Simulation summary

MnAu2 (I4/mmm), at 15 GPa by PBE -> net magnetization 1.31 μB per atom [lab value: MnAu2 (I4/mmm) at ambient pressure: saturation moment per atom 1.16 μB (in a saturating field, field-induced ferromagnetic state, above 20 kOe)]
CoFe (Cmmm) by PBEsol -> net magnetization 2.14 μB per atom [lab value: CoFe (Pm-3m): net moment 2.42 μB/atom (at room temperature, by vibrating sample magnetometry, on an annealed powder)]
hexagonal Laves phase NbFe<sub>2</sub>, under biaxial strain of -1% in the (0001) plane by PBE -> net magnetization 0.64 μB per atom
CoAg<sub>2</sub>Al (P3m1) by PW91 (remark: doubtful) -> net magnetization 0.26 μB per atom